K2Be2O3 [I213] / HSE06 hybrid DFT / computed minimum direct band gap 4.29 eV / ρ 2.24 g cm⁻³ / decomposition energy ΔEd (compound minus competing phases) 78 meV atom⁻¹
orthorhombic CaAuZn [Pnma] / r2SCAN meta-GGA / ρ 7.94 g cm⁻³ / decomposition energy ΔEd (compound minus competing phases) -34 meV atom⁻¹ / E_coh per atom 2.99 eV atom⁻¹ / density of states at the Fermi level 0.53 per eV per atom
rhombohedral Zr₂BSe [R3̄m], spin-restricted / r2SCAN meta-GGA / B0 134 GPa
monoclinic Sr₃Ir₂O₉ [Cm] / r2SCAN meta-GGA / maximum atomic magnetic moment μ_max 0.94 μB / saturation magnetization 0.00 T / magnetic energy difference ΔE = E_other − EFM (lowest-energy other order) -126 meV per magnetic atom
rhombohedral Mn₅F₁₂ [R3̄] / r²SCAN+U / ρ 3.76 g cm⁻³ / decomposition energy ΔEd (compound minus competing phases) 33 meV atom⁻¹
FeSnF5 [I4], transition: Néel / r²SCAN+U fit to orders / Weiss constant from a fit to ordered spin states -195 K
cubic K₃InBr₄ [Pm3̄m] / r²SCAN+rVV10 / heat of formation -1.66 eV atom⁻¹
monoclinic Be₂NbBN₄ [Pc] / a learned potential, on a structure that the potential relaxed and DFT didn't / V_MLIP (MLIP-relaxed geometry, not DFT-relaxed) 8.43 Å³ per atom / E_f (MLIP energy and geometry, not DFT-relaxed) -0.949 eV atom⁻¹ / energy relative to competing phases from a machine-learning potential, on a geometry optimized with the potential but not with DFT 225 meV atom⁻¹
Mn5Co3As2 [P42/mmc] / r2SCAN meta-GGA / magnetic moment per atom 0.00 μ_B/atom
tetragonal NaLiBe₂As₂ [P4/nmm] / r2SCAN meta-GGA / magnetic moment per atom 0.00 μ_B/atom
rhombohedral Al₂SiO₂N₂ [R3m] / HSE06 hybrid DFT / computed minimum direct band gap 4.77 eV [measured: Al2SiO2N2 (beta-sialon, P63/m): band gap 5.0 eV (ceramic)]
hexagonal Zr₆FeTe₂ [P6̄2m] / r2SCAN meta-GGA / B0 115 GPa
hexagonal CsNaO [P6₃mc] / DFT (PBE) / heat of formation -1.00 eV atom⁻¹
orthorhombic Tl₃CoCl₅ [P222₁] / r²SCAN+U+rVV10 / average volume per atom 26.6 Å³ per atom [measured: Tl3CoCl5 (I4/mcm): volume 28.62 Å³/atom (diffraction)]
orthorhombic Rb₂Ag₂SiTe₄ [Ccce] / r²SCAN+rVV10 / average volume per atom 32.6 Å³ per atom
rhombohedral Fe₃V₅O₁₂ [R3] / r²SCAN+U / computed band gap Eg 0.44 eV
tetragonal CaMnN₂ [I4̄2d] / DFT (PBEsol) / heat of formation -0.68 eV atom⁻¹
tetragonal Ta₈HgSe [P4mm], compare: mixture / DFT (PBE) / DFT-PBE atomic volume 19.35 Å³ per atom / ΔEf (PBE) -0.051 eV atom⁻¹
RbPbCl3 [Cmmm] / HSE06 hybrid DFT / computed band gap Eg 4.15 eV
monoclinic Sc₂Nb₃Si₄ [P2₁/c] / r2SCAN meta-GGA / ρ 5.28 g cm⁻³ / decomposition energy ΔEd (compound minus competing phases) -83 meV atom⁻¹ / E_coh per atom 5.98 eV atom⁻¹ / density of states at the Fermi level 0.42 per eV per atom
RuIrCu2Zn4 [P4/mmm] / r2SCAN meta-GGA / heat of formation -0.12 eV atom⁻¹
PrAu4Zn2 [I4/mmm] / r2SCAN meta-GGA (remark: 4f levels left out) / computed band gap Eg 0.00 eV
cubic Sc₂OsCd [Fm3̄m] / r2SCAN meta-GGA / average volume per atom 18.5 Å³ per atom
hexagonal BiCl₃ [P6₃] / HSE06 hybrid DFT / computed minimum direct band gap 4.46 eV
orthorhombic KC₈Br [Cmmm] / r²SCAN+rVV10 / heat of formation -0.35 eV atom⁻¹
orthorhombic ZrFeSi [Pnma], double counting: fixed, kelvin: 600 / PBEsol+DMFT at 600 K with a fixed double counting, paramagnetic / PM-state E_gap (DMFT) 0.0 eV / DMFT mass enhancement 2.9 / DMFT electronic specific heat coefficient per formula unit 35.8 mJ/(mol K²) / maximum single-axis long-lived local moment of the paramagnetic phase from DMFT 1.4 μB / largest unscreened (instantaneous) local moment along one axis within DMFT 2.11 μB
rhombohedral CaGeO₃ [R3̄] / DFT (PBE) / ρ 4.45 g cm⁻³ / decomposition energy ΔEd (compound minus competing phases) 87 meV atom⁻¹ / E_coh per atom 5.23 eV atom⁻¹ [measured: CaGeO3 (perovskite, Pnma): density 5.17 g/cm³]
Bi4GeTe7 [P-3m1] / optB86b-vdW / heat of formation -0.20 eV atom⁻¹ [measured: formation enthalpy -191 kJ/mol, or -0.165 eV/atom (quantitative DTA)]
cubic NbFeSb [F4̄3m] / r2SCAN meta-GGA (remark: without LO-TO splitting) / ω_max(Γ) 266 cm-1
rhombohedral SiTe [R3m] / DFT (PBE) / ρ 5.10 g cm⁻³ / decomposition energy ΔEd (compound minus competing phases) 245 meV atom⁻¹ / E_coh per atom 3.29 eV atom⁻¹ / density of states at the Fermi level 0.02 per eV per atom
tetragonal Ba₂MnRu₃As₄ [P4/nmm] / r2SCAN meta-GGA / average volume per atom 22.0 Å³ per atom
tetragonal SrPdSn₂Bi [I4mm] / r2SCAN meta-GGA / magnetic moment per atom 0.00 μ_B/atom